| compound | symmetry | case | method | remark | result | measured |
|---|---|---|---|---|---|---|
| SnSSe | P6₃mc | nanosheet, 1-layer slab | LAK | - | electron band mass 0.35 mₑ | - |
| Mg₂IrInO₆ | R3 | neutral vacancy on the Mg sublattice (VMg) (site 2 of 2), simulation box of 40 atoms | vdW-DF-cx | not the ground state; doubtful: the moment doesn't fit the electron count, so bands are partly filled on this k-mesh | total magnetic moment per cell 6.752 μB; maximum local spin moment 1.122 μB | - |
| ordered Hf₀.₅Ti₀.₅Ag₅ | I4/mmm | - | optB88-vdW | doubtful: it includes the strain energy of another functional's geometry | ΔEf 0.0 eV/atom | - |
| Sr₂ScO₃Cl | P4/nmm | - | MACE-MPA-0 (machine-learned potential) | - | ΔEf -3.2 eV/atom | - |
| MgCuP(11-20) | P6₃mc | film thickness 11.8 Å | r²SCAN+D3(BJ)-ATM | - | valence band maximum below the vacuum level 3.8 eV | - |
| Cs2CaZn2Se3S | Cm | - | PBEsol | doubtful | direction-averaged hole mass mh (harmonic mean) 0.608 mₑ | - |
| Mn₂FePt₂Ni₇ | Cmmm | neutral vacancy on the Pt sublattice (VPt), 24-atom host supercell, chemical potentials taken from the elemental phases | HSE06 | doubtful: it includes the strain energy of another functional's geometry | formation energy E_f 3.0 eV | - |
| USb | Pm-3m | (110) surface, 13.0 Å film | r2SCAN | - | WF 3.9 eV | - |
| Au₂Zn₂Al | - | film with its surfaces parallel to the (010) planes, film thickness ~14 Å, plane indexed on the ordered lattice, Pd replacing the outermost Au atoms | r2SCAN | doubtful: the cells may differ in a second way, such as a distortion that only some of them made, so their differences needn't come from the stated change | near-Fermi-level density of states (DOS, window half-width ≈ 0.2 eV) 0.298 states/eV per atom | - |
| ZrPo(10-10) | P6₃/mmc | film thickness 13.0 Å | BLYP | doubtful: it includes the strain energy of another functional's geometry | specific surface energy -0.2 J m-2 | - |
| CoNiAs(10-10) | P-62m | film thickness 20.8 Å | HSE06 | - | near-Fermi-level density of states (DOS, window half-width ≈ 0.2 eV) 0.346 states/eV per atom | - |
| MgHgZn₄Te₆ | Cm | neutral interstitial Cu atom (Cuᵢ), 36-atom host supercell, chemical potentials taken from the elemental phases | PET-MAD-S 1.6 (machine-learned potential) | - | formation energy E_f 1.1 eV | - |
| HgZn₃S₂Se₂ | P3m1 | neutral vacancy on the S sublattice (VS) (site 2 of 4), 48-atom host supercell, chemical potentials taken from the elemental phases | r2SCAN | - | formation energy E_f 1.5 eV | - |
| KLiCrO₄(100) | I-4 | film thickness 13.8 Å | HSE12s | - | valence band maximum below the vacuum level 8.0 eV | - |
| Ba₂PdAu₃Ga₄ | P-4m2 | neutral Pd on the Ga site (PdGa) (site 1 of 3), 30-atom host supercell, chemical potentials taken from the elemental phases | HSE06 | doubtful: it includes the strain energy of another functional's geometry | formation energy E_f 0.0 eV | - |
| CuMnBiSe₃(100) | P2₁/m | film thickness 15.1 Å | r2SCAN | not the ground state | total magnetic moment per atom 0.8 μB/atom | - |
| Sr₃Al₂Si₂ | Immm | Sn on the Si site (SnSi), 10% Sn doping | r²SCAN+D3(BJ) | - | near-Fermi-level density of states (DOS, window half-width ≈ 0.4 eV) 0.287 states/eV per atom | - |
| YVN₂(11-20) | P6₃/mmc | film thickness 4.6 Å | MACE-MPA-0 (machine-learned potential) | - | specific surface energy 1.4 J m-2 | - |
| Ca₂NF | Fd-3m | - | PBEsol | - | V/N 15 Å3/atom | - |
| RhCoCuAl3 | Amm2 | (010) surface, 8.3 Å film | PBEsol | - | specific surface energy 1.7 J m-2 | - |
| Ti₅Ru₆Al | Immm | - | PET-OMat-S (machine-learned potential) | - | incompressibility 203 GPa | - |
| Pb3SnSe2Te2 | P1 | As substituting for Te (next to 4 Pb and 2 Sn), 1 in 8 | PBEsol | - | cell parameter a 4.369 Å; b-axis lattice constant 7.584 Å; cell length c 7.619 Å; mean distance between the dopant and its 6 nearest neighbours 2.957 Å; atomic volume change ΔΩ/Ω0 -1.909 % | - |
| martensitic NbCo₂Sn | - | neutral vacancy on the Nb sublattice (VNb) (14-fold site), 32-atom host supercell, chemical potentials taken from the elemental phases | r2SCAN | doubtful | formation energy E_f 0.2 eV | - |
| Sr₃CaAu₈Al₄ | Imm2 | - | LDA | - | calculated band gap Eg 0.0 eV | - |
| VPt₂Pd₆ | Fmmm | Cu on the Pt site (Cu(Pt)), 1 out of 6 | r2SCAN | - | cell parameter a 3.879 Å; b-axis lattice constant 11.57 Å; cell length c 11.71 Å; mean distance between the dopant and its 12 nearest neighbours 2.716 Å; atomic volume change ΔΩ/Ω0 -0.730 % | - |
| orthorhombic CaTiO₃ | Pnma | Bi on the Ca site (BiCa), 12.5% Bi doping | HSE06 | doubtful: the moment doesn't fit the electron count, so bands are partly filled on this k-mesh | calculated largest eigenvalue gap in the neighborhood of the Fermi level 3.307 eV; calculated energy separation between the highest filled and lowest empty states 0.000 eV; total magnetic moment per cell 0.500 μB; maximum local spin moment 0.071 μB | undoped CaTiO3 (Pnma): band gap 3.4 eV (single crystal) |
| Zr₄Co₇Ge₃Si₃ | R3m | - | PBEsol | - | near-Fermi-level density of states (DOS, window half-width ≈ 0.4 eV) 0.524 states/eV per atom | - |
| Tl3BS3 | P21/m | Co substituting for B, 1 in 4 | r²SCAN+rVV10 | - | substitutional energy 1.5 eV | - |
| Rh₂AgSe₄ | I4₁/amd | - | r²SCAN+SOC | - | near-Fermi-level density of states (DOS, window half-width ≈ 0.4 eV) 0.475 states/eV per atom | - |
| Ag₄Cu₂Al₇In | Cm | dopants far apart | SOGGA11 | doubtful: it includes the strain energy of another functional's geometry | pair binding energy (negative = bound) -0.139 eV | - |
| ordered NbS₀.₅Se₁.₅ | P-6m2 | neutral interstitial N atom (Nᵢ), 36-atom host supercell, chemical potentials taken from the elemental phases | rVV10 | - | formation energy E_f 0.8 eV | - |
| TiAgIn | P63/mmc | - | MVS | - | near-Fermi-level density of states (DOS, window half-width ≈ 0.2 eV) 0.938 states/eV per atom | - |